{"formula": "Pt2AgGa2", "sg": "P-3m1", "case": "on the lattice of Pt2ZnGa2", "xc": "SCAN", "D(E) averaged from about 0.2 eV below to about 0.2 eV above EF [states/eV per atom]": 0.308}
{"formula": "hexagonal Hf4GeC2P", "sg": "No. 187", "xc": "DFT-PBEsol", "D(E) averaged from about 0.2 eV below to about 0.2 eV above EF [states/eV per atom]": 0.319, "isotropic shear modulus μ (Hill approximation) [GPa]": 116.4, "E_VRH [GPa]": 286.2, "c11 [GPa]": 306.5, "c12 [GPa]": 89.40, "c13 [GPa]": 119.5}
{"formula": "CrN", "sg": "P-62m", "xc": "r²SCAN+SOC", "D(E) averaged from about 0.2 eV below to about 0.2 eV above EF [states/eV per atom]": 0.418, "maximum local spin moment [μB]": 1.485, "largest orbital moment magnitude on any atom [μB]": 0.019, "experiment": "CrN (orthorhombic, Pnma): ordered moment = 2.4 μB (for Cr)"}
{"formula": "cubic Ag2ScMg", "sg": "No. 225", "case": "using the MgScCu2 cell parameters", "xc": "DFT-r2SCAN", "D(E) averaged from about 0.2 eV below to about 0.2 eV above EF [states/eV per atom]": 0.513, "Fermi-surface average of vF [10⁵ m/s]": 6.203, "ħω_p (directional average) [eV]": 5.879, "orientation-averaged ρλ product [10⁻¹⁶ Ω m²]": 9.677}
{"formula": "TiNbGe", "sg": "Pmmn", "case": "on the lattice of TiMoGe", "xc": "DFT-r2SCAN", "D(E) averaged from about 0.2 eV below to about 0.2 eV above EF [states/eV per atom]": 0.673}
{"formula": "tetragonal Au3Ti2", "sg": "No. 129", "xc": "BEEF-vdW", "D(E) averaged from about 0.2 eV below to about 0.2 eV above EF [states/eV per atom]": 0.587, "electron spin polarization in an energy window around EF [%]": 19.15, "maximum local spin moment [μB]": 0.398}
{"formula": "trigonal Ge3S3SeTe2", "sg": "No. 157", "xc": "rev-vdW-DF2", "D(E) averaged from about 0.2 eV below to about 0.2 eV above EF [states/eV per atom]": 0.743}
{"formula": "trigonal TiHfSe2Te2", "sg": "No. 164", "case": "uniaxial [11-20] strain of +1%", "xc": "rVV10", "D(E) averaged from about 0.2 eV below to about 0.2 eV above EF [states/eV per atom]": 0.520, "E(ε) − E(0) [meV per atom]": 0.620, "uniaxial stress (tension positive) [GPa]": 0.782}
{"formula": "CuAgSn", "sg": "R-3m", "xc": "r²SCAN+SOC", "D(E) averaged from about 0.2 eV below to about 0.2 eV above EF [states/eV per atom]": 0.300}
{"formula": "HgSbP", "sg": "Cm", "case": "+1.6% uniaxial strain along [010], other dimensions held", "xc": "DFT-r2SCAN", "D(E) averaged from about 0.2 eV below to about 0.2 eV above EF [states/eV per atom]": 0.077}
{"formula": "orthorhombic NiPtCoMn", "sg": "No. 47", "xc": "r²SCAN+SOC", "D(E) averaged from about 0.2 eV below to about 0.2 eV above EF [states/eV per atom]": 0.535, "maximum local spin moment [μB]": 3.802, "largest orbital moment magnitude on any atom [μB]": 0.067}
{"formula": "trigonal La2BaSe3", "sg": "No. 164", "xc": "revTPSS", "D(E) averaged from about 0.2 eV below to about 0.2 eV above EF [states/eV per atom]": 0.457}
{"formula": "hexagonal AlC2", "sg": "No. 191", "case": "using the AlB2 cell parameters", "xc": "DFT-PBEsol", "D(E) averaged from about 0.2 eV below to about 0.2 eV above EF [states/eV per atom]": 0.426, "Fermi-surface average of vF [10⁵ m/s]": 8.573}
{"formula": "W", "sg": "Im-3m", "xc": "DFT-r2SCAN", "D(E) averaged from about 0.2 eV below to about 0.2 eV above EF [states/eV per atom]": 0.397, "Fermi-surface average of vF [10⁵ m/s]": 8.509, "ħω_p (directional average) [eV]": 7.516, "orientation-averaged ρλ product [10⁻¹⁶ Ω m²]": 8.905, "experiment": "plasma energy = 6.41 eV (Drude fit by eye to infrared optical constants); W (Im-3m): product of resistivity and mean free path = 10.1 10⁻¹⁶ Ω m² (film, by Fuchs' model, Fuchs-Sondheimer fit of resistivity against thickness)"}
{"formula": "trigonal Lu3C2", "sg": "No. 164", "xc": "rev-vdW-DF2", "D(E) averaged from about 0.2 eV below to about 0.2 eV above EF [states/eV per atom]": 0.549}
{"formula": "orthorhombic Sc3Se2S", "sg": "No. 71", "case": "under uniaxial strain of +2% in the [001] direction, other dimensions fixed", "xc": "DFT-HSE06", "D(E) averaged from about 0.2 eV below to about 0.2 eV above EF [states/eV per atom]": 0.405, "E(ε) − E(0) [meV per atom]": 3.241, "uniaxial stress (tension positive) [GPa]": 2.583}
{"formula": "Ag7Sn", "sg": "Fm-3m", "case": "+1% biaxial strain in the (111) plane", "xc": "r²SCAN+SOC", "D(E) averaged from about 0.2 eV below to about 0.2 eV above EF [states/eV per atom]": 0.246, "E(ε) − E(0) [meV per atom]": 1.911, "average in-plane stress (tensile positive) [GPa]": 1.660}
{"formula": "monoclinic VHfCa2N4", "sg": "No. 10", "case": "using the Ca2HfTaN4 cell parameters", "xc": "DFT-r2SCAN", "remark": "doubtful: the cells may be in different spin or electronic states, so their differences needn't come from the stated change", "D(E) averaged from about 0.2 eV below to about 0.2 eV above EF [states/eV per atom]": 0.149}
{"formula": "TiPt2S2Se4", "sg": "P3m1", "case": "at 4 GPa", "xc": "rVV10", "D(E) averaged from about 0.2 eV below to about 0.2 eV above EF [states/eV per atom]": 0.306}
{"formula": "monoclinic CdRbCs2F6", "sg": "No. 12", "xc": "DFT (LDA)", "D(E) averaged from about 0.2 eV below to about 0.2 eV above EF [states/eV per atom]": 0.863}
{"formula": "ε-FeSi-type NiSi", "case": "uniaxial [001] strain of +2.4%", "xc": "DFT-r2SCAN", "D(E) averaged from about 0.2 eV below to about 0.2 eV above EF [states/eV per atom]": 0.294, "E(ε) − E(0) [meV per atom]": 1.657, "uniaxial stress (tension positive) [GPa]": 1.735}
{"formula": "Mo3In", "sg": "P4/mmm", "case": "on the lattice of Ta3In", "xc": "DFT-PBEsol", "D(E) averaged from about 0.2 eV below to about 0.2 eV above EF [states/eV per atom]": 0.720, "Fermi-surface average of vF [10⁵ m/s]": 3.029, "ħω_p (directional average) [eV]": 3.602, "in-plane Drude plasma frequency [eV]": 4.061, "intraband plasma energy for polarisation parallel to the c axis [eV]": 2.440, "orientation-averaged ρλ product [10⁻¹⁶ Ω m²]": 16.48}
{"formula": "trigonal SnNi2MnSc2", "sg": "No. 164", "case": "using the Sc2MnRu2Sn cell parameters", "xc": "r²SCAN+rVV10", "D(E) averaged from about 0.2 eV below to about 0.2 eV above EF [states/eV per atom]": 0.495, "electron spin polarization in an energy window around EF [%]": 12.34, "maximum local spin moment [μB]": 4.119}
{"formula": "orthorhombic Mo6NbTi", "sg": "No. 38", "xc": "AM05", "D(E) averaged from about 0.2 eV below to about 0.2 eV above EF [states/eV per atom]": 0.589}
{"formula": "PbSiCSn", "sg": "R3m", "xc": "DFT (LDA)", "D(E) averaged from about 0.2 eV below to about 0.2 eV above EF [states/eV per atom]": 0.288, "Fermi-surface average of vF [10⁵ m/s]": 9.058, "isotropic shear modulus μ (Hill approximation) [GPa]": 14.66, "E_VRH [GPa]": 40.69, "c11 [GPa]": 124.2, "c12 [GPa]": 52.36}
{"formula": "Mn3FeAl4", "sg": "P4/mmm", "xc": "DFT-r2SCAN", "remark": "doubtful: it relaxed to a cell whose proportions differ from the given one's by over 8%", "D(E) averaged from about 0.2 eV below to about 0.2 eV above EF [states/eV per atom]": 0.554, "electron spin polarization in an energy window around EF [%]": -48.69, "maximum local spin moment [μB]": 2.862}
{"formula": "hexagonal Zr2N2Te", "sg": "No. 194", "xc": "DFT-PBEsol", "D(E) averaged from about 0.2 eV below to about 0.2 eV above EF [states/eV per atom]": 0.121, "isotropic shear modulus μ (Hill approximation) [GPa]": 66.99, "E_VRH [GPa]": 173.9, "c11 [GPa]": 238.2, "c12 [GPa]": 131.3, "c13 [GPa]": 85.31}
{"formula": "tetragonal CuZr4Sc", "sg": "No. 123", "xc": "DFT-HSE06", "D(E) averaged from about 0.2 eV below to about 0.2 eV above EF [states/eV per atom]": 0.955}
{"formula": "tetragonal InLaAg2Si", "sg": "No. 107", "xc": "DFT-HSE06", "D(E) averaged from about 0.2 eV below to about 0.2 eV above EF [states/eV per atom]": 0.320}
{"formula": "tetragonal PdPtCo2", "sg": "No. 123", "xc": "DFT-PBEsol", "D(E) averaged from about 0.2 eV below to about 0.2 eV above EF [states/eV per atom]": 1.134, "Fermi-surface average of vF [10⁵ m/s]": 3.434, "electron spin polarization in an energy window around EF [%]": -66.24, "isotropic shear modulus μ (Hill approximation) [GPa]": 114.2, "E_VRH [GPa]": 294.5, "c11 [GPa]": 338.0}
{"formula": "tetragonal Al2PdIr2FeTi2", "sg": "No. 115", "case": "(001) plane strained biaxially by -1%", "xc": "MN15-L", "D(E) averaged from about 0.2 eV below to about 0.2 eV above EF [states/eV per atom]": 0.456, "electron spin polarization in an energy window around EF [%]": 3.72, "maximum local spin moment [μB]": 2.346}
{"formula": "tetragonal ZnMoNb6", "sg": "No. 139", "xc": "DFT-PBEsol", "D(E) averaged from about 0.2 eV below to about 0.2 eV above EF [states/eV per atom]": 1.061, "isotropic shear modulus μ (Hill approximation) [GPa]": 44.33, "E_VRH [GPa]": 123.2, "c11 [GPa]": 265.4, "c12 [GPa]": 157.8, "c13 [GPa]": 140.2}